Computed values

compound & space group & system & method & result & measured \\
\hline
CrTiBr6 & P-31c, #163 & - & r2SCAN+rVV10 & volume per atom 27.6 Å³ per atom & - \\
MgTiNi2Sb2 & P-4m2, #115 & - & PBE & mass density 6.63 g/cm³; E_compound − E_competing phases -101 meV per atom; cohesive energy of the solid 4.16 eV/atom & - \\
Rb2PtC2 & P-3m1, #164 & - & r2SCAN+rVV10, from the elastic constants & v_L (polycrystal) 3.63 km/s; S-wave velocity V_S of the polycrystalline aggregate 1.90 km/s; Θ_D (elastic) 157 K & - \\
Rb2CuVS4 & Fddd, #70 & - & r2SCAN+rVV10 & E_f -1.21 eV/atom & - \\
Na5FeO4 & Pmmn, #59 & - & r²SCAN & site magnetic moment (max.) 3.65 μ_B; magnetic polarization J 0.00 T; ferromagnetic stabilization energy relative to the lowest competing magnetic order -1 meV per magnetic atom & - \\
YCo2In & Pmma & - & r²SCAN & E_f -0.29 eV/atom & - \\
BeSiO3 & Cc & - & r²SCAN & mass density 2.39 g/cm³; cohesive energy of the solid 6.30 eV/atom & - \\
NaBa4Sb3O12 & Im-3m, #229 & - & r²SCAN & volume per atom 14.3 Å³ per atom & volume 14.18 Å³/atom (298 K, diffraction) \\
Na2CuAs & Cmcm, #63 & - & r2SCAN+rVV10 & net spin moment 0.00 μ_B/atom & - \\
LiNiO2 & C2/m, #12 & - & r2SCAN+U & weight fraction released as O2 in the first step 8.2 % & - \\
RbNaAu2O4 & Cmmm, #65 & - & r2SCAN+rVV10 & calculated energy band gap 1.58 eV & - \\
Rb2PtBr6 & P6_3mc, #186 & - & r2SCAN+rVV10 & net spin moment 0.00 μ_B/atom & - \\
Sr2MnTiO6 & Fm-3m, #225 & - & PBE & site magnetic moment (max.) 2.30 μ_B; magnetic polarization J 0.00 T; ferromagnetic stabilization energy relative to the lowest competing magnetic order -46 meV per magnetic atom & - \\
Cu5O2(AsO4)2 & P-1 & - & a test of r2SCAN's magnetic order (no splitting calculated) & average altermagnetic spin splitting (HSE06) 0.000 eV & - \\
Zr2TcRu & Fm-3m, #225 & - & r²SCAN & E_f -0.59 eV/atom & - \\
MoRuGe & F-43m & - & PBE & E_f -0.10 eV/atom & - \\
GdCu4Ag & F-43m & - & r²SCAN & E_f -0.20 eV/atom & - \\
Na2LiSiH7 & C2/m & - & r²SCAN & E_f -0.16 eV/atom & - \\
Ac2MgTiO6 & R-3 & - & r²SCAN & net spin moment 0.00 μ_B/atom & - \\
Ba2MnBi2 & Ibam, #72 & - & r²SCAN & calculated energy band gap 0.86 eV & - \\
YPb & I4_1/amd, #141 & - & a learned potential, on a structure that the potential relaxed and DFT didn't & volume of the MLFF-optimized structure without DFT optimization 28.01 Å³ per atom; energy of formation ΔE_f from a machine-learned interatomic potential at the geometry optimized with that potential rather than DFT -0.652 eV/atom; MLIP energy above competing phases (MLIP-relaxed structure, no DFT relaxation) 28 meV per atom & - \\
Ti6AgAu & P4/mmm, #123 & no spin & r²SCAN & mass density 7.41 g/cm³; cohesive energy of the solid 4.24 eV/atom; N(E_F) 1.75 per eV per atom & - \\
Hf2Zr2Al3 & P6/mmm, #191 & - & r²SCAN & E_f -0.49 eV/atom & - \\
NaNiSn & P4/nmm, #129 & - & r²SCAN & E_f -0.14 eV/atom & - \\
MnP-type RuP & - & - & PBE & mass density 8.07 g/cm³; E_compound − E_competing phases -53 meV per atom; cohesive energy of the solid 5.69 eV/atom; N(E_F) 0.65 per eV per atom & density 8.194 g/cm³ (x-ray) \\
Li8Sb2O8(O2) & P-1, #2 & - & the RPA on the volume (on PBEsol's orbitals) & RPA equilibrium volume 9.43 Å³ per atom & - \\
CsTaTe3 & P6_3/mmc, #194 & - & PBE & volume per atom 38.1 Å³ per atom & - \\
double perovskite Cs2NaYF6 & - & - & HSE06 & calculated E_g^dir 9.12 eV; mass density 4.31 g/cm³; E_compound − E_competing phases -18 meV per atom & - \\
Sr4HfN4 & P-1, #2 & - & PBE & mass density 5.44 g/cm³; E_compound − E_competing phases -49 meV per atom; cohesive energy of the solid 4.72 eV/atom & - \\
Sr(OH)2·H2O & Pmc21 & - & r²SCAN & r2SCAN high-frequency relative permittivity 2.67 & - \\
CaCo2O4 & P2/m, #10 & no spin & r2SCAN+U & volume per atom 10.6 Å³ per atom & - \\
CsFeSiO4 & P6_3, #173 & - & r2SCANh & r2SCANh band gap 4.12 eV; ΔE_g (smallest vertical gap minus band gap, r²SCANh) 0.00 eV & - \\